First-principles data

PBE gives delafossite CuScO2 (#166) a length of lattice vector a of 3.249 Å and a c lattice constant of 17.20 Å. When it is measured, a = 3.22, c = 17.099 Å (delafossite).
PBEsol predicts that FeB-type TiSi (Pnma) has a length of lattice vector a of 6.456 Å, a b-axis length of 3.621 Å, a c lattice constant of 4.963 Å, a ρ of 4.348 g/cm³, a mean nearest-neighbour distance of 2.467 Å and a minimum nearest-neighbour distance of 2.391 Å. When it is measured, a = 6.55, b = 3.64, c = 4.99 Å (published cell of synthetic TiSi, on the paper's own axes) and the density is 4.34 g/cm³ (orthorhombic, printed as specific gravity).
PBEsol predicts that In_Si in HgSiN2 (#160) (1 of 7 replaced) has a length of lattice vector a of 3.157 Å, a c lattice constant of 17.73 Å, an avg. dopant–NN distance of 2.043 Å and an atomic volume change ΔΩ/Ω_0 of 3.061 %.
PBEsol predicts that ordered Sn0.25Si0.25Ge0.5 (#160) has a length of lattice vector a of 4.116 Å, a c lattice constant of 20.25 Å, a ρ of 4.897 g/cm³, a mean nearest-neighbour distance of 2.459 Å and a shortest distance between non-H atoms of 2.388 Å.
PBEsol gives Mg substituting for Ag in Ag (Fm-3m) (1 in 27) a length of lattice vector a of 4.056 Å, a mean distance between the dopant and its 12 nearest neighbours of 2.866 Å and an atomic volume change ΔΩ/Ω_0 of 0.370 %.
PBE gives P substituting for O (site 3 of 3) in BaSrTi2O6 (Amm2) (8.33% P) a length of lattice vector a of 8.354 Å, a b-axis length of 5.755 Å, a c lattice constant of 5.825 Å, a mean distance between the dopant and its 2 nearest neighbours of 2.431 Å and an atomic volume change ΔΩ/Ω_0 of 8.504 %.
rVV10 gives SnBiSbTe4 (R3m) a length of lattice vector a of 4.475 Å, a c lattice constant of 42.10 Å, a ρ of 6.549 g/cm³, a mean nearest-neighbour distance of 3.143 Å and an average layer-to-layer distance of 14.03 Å.
PBE gives N_O (1-fold site) in tetragonal PbTiO3 (dopant: N, 5.56%) a length of lattice vector a of 3.830 Å, a c lattice constant of 4.760 Å, an avg. dopant–NN distance of 1.824 Å and an atomic volume change ΔΩ/Ω_0 of -0.852 %.
PBEsol predicts that Pb_Ta in Ta2VC3 (#12) (1 of 10 replaced) has a length of lattice vector a of 5.391 Å, a b-axis length of 9.271 Å, a c lattice constant of 3.104 Å, a mean distance between the dopant and its 6 nearest neighbours of 2.308 Å and an atomic volume change ΔΩ/Ω_0 of 2.668 %.
PBE gives Cu_Co (site 2 of 2) in Co2PtPdSi2 (#115) (dopant: Cu, 25%) a length of lattice vector a of 3.924 Å, a c lattice constant of 5.490 Å, a mean distance between the dopant and its 4 nearest neighbours of 2.400 Å and an atomic volume change ΔΩ/Ω_0 of 1.592 %.
PBEsol predicts that P_As (site 5 of 5) in ordered Ga0.6Al0.4As (#8) (1 of 15 replaced) has a length of lattice vector a of 13.27 Å, a b-axis length of 4.000 Å, a c lattice constant of 9.796 Å, a mean distance between the dopant and its 4 nearest neighbours of 2.381 Å and an atomic volume change ΔΩ/Ω_0 of -0.790 %.
PBE predicts that In_Si (next to 2 Hf, 6 Si and 4 Ti) in ordered Hf0.25Ti0.75Si2 (#38) (dopant: In, 4.17%) has a length of lattice vector a of 7.257 Å, a b-axis length of 3.605 Å, a c lattice constant of 13.89 Å, a mean distance between the dopant and its 12 nearest neighbours of 2.867 Å and an atomic volume change ΔΩ/Ω_0 of 1.793 %.
PBEsol predicts that HfTi4N5 (R-3m) has a length of lattice vector a of 3.025 Å and a c lattice constant of 36.85 Å.
PBEsol gives InAl2P2As (#156) a length of lattice vector a of 4.014 Å and a c lattice constant of 9.812 Å.
PBEsol gives PdSeS (Pca21) a length of lattice vector a of 5.626 Å, a b-axis length of 7.373 Å, a c lattice constant of 5.716 Å, a ρ of 6.091 g/cm³, a mean nearest-neighbour distance of 2.278 Å and a minimum nearest-neighbour distance of 2.252 Å.
PBEsol gives ordered Ge0.375Si0.625 (#160) a length of lattice vector a of 3.903 Å and a c lattice constant of 38.16 Å.
r2SCAN+D3(BJ) gives As_S in ordered HfS0.5Se1.5 (#156) (1 of 4 replaced) a length of lattice vector a of 3.720 Å, a c lattice constant of 12.12 Å, a mean distance between the dopant and its 3 nearest neighbours of 2.639 Å and an atomic volume change ΔΩ/Ω_0 of -0.662 %.
PBE+D3(BJ) gives Se_S (site 1 of 4) in ordered W0.25Mo0.75S2 (#25) (1 of 16 replaced) a length of lattice vector a of 3.157 Å, a b-axis length of 12.15 Å, a c lattice constant of 5.470 Å, a mean distance between the dopant and its 3 nearest neighbours of 2.523 Å and an atomic volume change ΔΩ/Ω_0 of 0.941 %.
PBE+D3(BJ) gives Li_Sn in alpha-SnO (1 of 16 replaced) a length of lattice vector a of 3.814 Å, a c lattice constant of 4.731 Å, a mean distance between the dopant and its 4 nearest neighbours of 2.018 Å and an atomic volume change ΔΩ/Ω_0 of -1.392 %.
rev-vdW-DF2 predicts that Ag_Cr in CrSiTe3 (#148) (1 of 6 replaced) has a length of lattice vector a of 6.834 Å, a c lattice constant of 20.38 Å, a mean distance between the dopant and its 6 nearest neighbours of 2.905 Å and an atomic volume change ΔΩ/Ω_0 of 0.450 %.
r2SCAN gives Al substituting for Si (site 2 of 2) in SnGeSi2O8 (P1) (1 in 4) a length of lattice vector a of 5.150 Å, a b-axis length of 5.010 Å, a c lattice constant of 7.250 Å, a mean distance between the dopant and its 4 nearest neighbours of 1.738 Å and an atomic volume change ΔΩ/Ω_0 of 3.009 %.
PBEsol gives HgBa2CuO4 (#123) a length of lattice vector a of 3.871 Å, a c lattice constant of 9.625 Å, a ρ of 6.941 g/cm³, a mean nearest-neighbour distance of 2.150 Å and an average distance from Cu to its 4 nearest neighbors of 1.935 Å. In experiments on HgBa2CuO4 (P4/mmm), a = 3.88, c = 9.51 Å (Hg-1201, 6.3% of HgO-layer oxygen sites occupied).
PBE gives Zn substituting for Ag in Ag2ClBr (R-3m) (under -1.5% of biaxial strain in the (0001) plane ({111} on the underlying cubic axes), 12.5% Zn) a length of lattice vector a of 3.993 Å, a c lattice constant of 20.18 Å, a mean distance between the dopant and its 6 nearest neighbours of 2.840 Å and an atomic volume change ΔΩ/Ω_0 of -0.052 %.
LDA predicts that BiCuSeO (#129) has a length of lattice vector a of 3.866 Å and a c lattice constant of 8.816 Å. Experiment gives it a = 3.919, c = 8.907 Å (tetragonal ZrCuSiAs type, 300 K, powder XRD).
r2SCAN gives ZrSiC2 (#160) a length of lattice vector a of 3.308 Å and a c lattice constant of 16.90 Å.
r2SCAN predicts that ThCu2Si2 (#139) has a length of lattice vector a of 4.118 Å and a c lattice constant of 9.743 Å. In experiments on it, a = 4.104, c = 9.864 Å (ThCr2Si2 type, X-ray diffraction).
PBE predicts that Ba_K (site 1 of 2) in KAuC2N2 (#148) (1 of 6 replaced) has a length of lattice vector a of 7.579 Å, a c lattice constant of 26.02 Å, a mean distance between the dopant and its 6 nearest neighbours of 2.825 Å and an atomic volume change ΔΩ/Ω_0 of -0.609 %.
PBE gives FePd (#166) a length of lattice vector a of 2.722 Å and a c lattice constant of 13.04 Å.
PBEsol predicts that I_Te in LuTe (#194) (dopant: I, 5.56%) has a length of lattice vector a of 3.977 Å, a c lattice constant of 7.714 Å, a mean distance between the dopant and its 6 nearest neighbours of 3.023 Å and an atomic volume change ΔΩ/Ω_0 of -0.142 %.
r2SCAN gives Ni_Rh in Ru3RhAl4 (#229) (1 of 4 replaced) a length of lattice vector a of 5.948 Å, a mean distance between the dopant and its 8 nearest neighbours of 2.570 Å and an atomic volume change ΔΩ/Ω_0 of -0.605 %.
PBE gives a (001)-oriented slab of In (around 13 Å in thickness) a length of lattice vector a of 3.815 Å, a mean nearest-neighbour distance of 3.264 Å and a vertical distance between the top and bottom atoms of 11.14 Å.
PBEsol predicts that Ti6BSi2 (#189) has a length of lattice vector a of 6.728 Å, a c lattice constant of 3.279 Å, a ρ of 4.576 g/cm³, a mean nearest-neighbour distance of 2.479 Å and an average distance from Ti to its 2 nearest neighbors of 2.463 Å. In the lab, it shows a = 6.801, c = 3.338 Å (diffraction).